Computed values

Crystal, Space group, Method, E_f [eV per atom], experiment
Ba1 O4 Sr1 Ti1, "I4mm, No. 107", r²SCAN, -3.29, Ba1 O4 Sr1 Ti1 (phase not stated): formation enthalpy = -2276.1 kJ/mol
I6 Te1 Zn4, "F-43m, No. 216", r²SCAN, -0.67, -
B1 Os1, "P-6m2, No. 187", HSE06, -0.32, -
Cu1 S1 Se1, "P213, No. 198", PBEsol, -0.13, -
Ta4NiBeH2, I422, r²SCAN, -0.24, -
CsAgZnTe2, I-4m2, r2SCAN+rVV10, -0.67, -
LiV3Au2H4, P4/mmm, PBEsol, -0.25, -
orthorhombic CuS, "Cmcm, No. 63", r2SCAN+rVV10, -0.28, "CuS (covellite, P63/mmc): formation enthalpy = -53.1 kJ/mol (298.15 K)"
K3TaF8, P63mc, HSE06, -3.25, -
B1 Ca1 Cl5, "Cm, No. 8", r2SCAN+rVV10, -1.69, -
Hg1 Li1 O1, "C2/m, No. 12", rev-vdW-DF2, -1.08, -
Ir2 Sn1 Te4, "Fd-3m, No. 227", r2SCAN+rVV10, -0.15, -
Li2 Mn1 P2, "P-3m1, No. 164", r²SCAN, -0.54, -
ZnSb2O6, P42/mnm, HSE06, -1.45, -
Mo1 O6 Sb2, "Pc, No. 7", r2SCAN+rVV10, -1.77, -
Cu1 P2 Zr2, "P63/mmc, No. 194", PBEsol, -1.14, -
Cl2 O1 Ta1, "C2/m, No. 12", HSE06, -1.99, Cl2 O1 Ta1 (phase not stated): formation enthalpy = -188 kcal/mol (298 K)
F3 Rb1 Te1 Th1, "P3m1, No. 156", r²SCAN, -3.30, -
Ag3 P1 S4, "Cm, No. 8", r²SCAN, -0.26, -
B1 Co3 Mg1 Si1, "P-62m, No. 189", r²SCAN, -0.30, -
La1 Sb2, "Cmce, No. 64", r2SCAN+rVV10, -1.04, "formation enthalpy = -276 kJ/mol (300 K, direct-reaction isoperibol calorimetry)"
SrTe2O6, Ima2, r²SCAN, -1.58, -
Bi1 N1, "P63/mmc, No. 194", r²SCAN, 1.01, -
Ni1 Si3 Ti3 W2, "Amm2, No. 38", r²SCAN, -0.66, -